Ge2SSe (space group Pmc21), sheet, 1 layer by rev-vdW-DF2 => electron affinity 3.51 eV
Co2Ta (space group Fd-3m), rhenium on the tantalum site, 1 in 8 by r²SCAN (remark: doubtful) => total spin magnetic moment of the cell 21.6 μB
V2ZnMg2O8 (space group C2/m) by GGA-PBEsol => average high-frequency dielectric constant 4.087, orientationally averaged refractive index in the long-wavelength limit 2.022
Hf2GaAl3 (space group R-3m), Zr substituting for Hf, 1 in 8 by r²SCAN => a-axis lattice constant 5.256 Å, cell length c 12.74 Å, average distance from the dopant site to its 16 nearest neighbors 3.110 Å, atomic volume change ΔΩ/Ω0 0.349 %
In3Zr2Sc (space group Cmmm) by HSE => N(E) within ~0.4 eV of EF 0.610 states/eV per atom
manganese aluminum (MnAl) (space group I41/amd), (101) face, 6.6 Å film by GGA-PBEsol => vacuum work function 4.08 eV
CaLa (space group P4/nmm), (110) surface, 10.5 Å film by MACE-MPA-0 (machine-learned potential) => γ_surf 0.55 J m⁻²
Mo5NbTaP7 (space group P3m1), neutral hydrogen at an interstitial site, 42-atom cell, from the pure elements by r²SCAN-L (remark: doubtful: it includes the strain energy of another functional's geometry) => defect formation enthalpy ΔHf -0.02 eV
Zr2Ru3PdSi3 (space group Amm2) by r²SCAN => N(E) within ~0.2 eV of EF 0.636 states/eV per atom
BiSnCa2O6 (space group R3), neutral interstitial calcium, 30-atom cell, from the pure elements by SCAN+rVV10 (remark: doubtful: it includes the strain energy of another functional's geometry) => defect formation enthalpy ΔHf -3.43 eV
Na2FrSbS4(100) surface (space group I-42m), 7.3 Å film by r²SCAN+rVV10 => electron affinity 3.39 eV
WNb3HfC5 (space group R3m), neutral hafnium antisite on the niobium site (site 1 of 3), 40-atom cell by OFR2 => N(E) within ~0.4 eV of EF 0.322 states/eV per atom
LiC2HO2 (space group P-1) by GGA-PBEsol => a-axis lattice constant 3.327 Å, lattice constant b 4.921 Å, cell length c 7.451 Å [experiment: a = 3.339, b = 4.93, c = 7.474 Å (120 K, X-ray diffraction, on the paper's own axes)]
PtU(11-20) surface (space group R-3m), 5.7 Å film by HSE => N(E) within ~0.2 eV of EF 0.736 states/eV per atom, spin polarization P close to the Fermi level 7.22 %, largest local spin magnetic moment μ_spin 1.913 μB
alpha-iron sesquioxide (space group R-3c) by r²SCAN => E_f -1.53 eV/atom [experiment: formation enthalpy = -196.5 kcal/mol (hematite, 298 K)]
CdBaS2 (space group Pnma), neutral vacancy on the cadmium sublattice, 32-atom cell by BLYP (remark: doubtful: the moment doesn't fit the electron count, so bands are partly filled on this k-mesh) => total spin magnetic moment of the cell 0.949 μB, largest local spin magnetic moment μ_spin 0.102 μB
ordered In0.125Ga0.875P (space group Amm2), nitrogen on the phosphorus site (site 3 of 4), 1 in 16 by r²SCAN => ΔE_sub 1.33 eV
CuNiS4, free-standing 2D crystal by r²SCAN => vacuum work function 5.10 eV
Sn3Ge8Si3 (space group P1), lead on the silicon site (next to 4 Ge), 1 in 6 by SG4 => N(E) within ~0.4 eV of EF 0.101 states/eV per atom
3R-WS2 (space group R3m), sheet, 3 layers by HSE06+D3(BJ) => calculated energy band gap 1.73 eV [experiment: WS2 (R3m): optical gap = 1.95 eV (film, 1 layer, 295 K, micro-photoluminescence peak)]
RhRu5, slab model of the (100) surface, about 12 Å thick ({10-11} on the underlying hexagonal axes), with Ag for the outermost Ru by HSE => vacuum work function 4.86 eV
Mg2Cd3Te5 (space group Cm) by HSE => calculated largest gap near EF 2.125 eV, calculated occupied-unoccupied gap 2.125 eV [experiment: Cd0.6Mg0.4Te (alloy, F-43m): band gap = 2.35 eV (film, 5 K)]
IrV2C (space group P63/mmc) by HSE => N(E) within ~0.2 eV of EF 0.450 states/eV per atom
AlCoIr2, slab model of the (11-20) surface, about 8 Å thick, with Ag for the outermost Al by GGA-PBEsol => vacuum work function 4.80 eV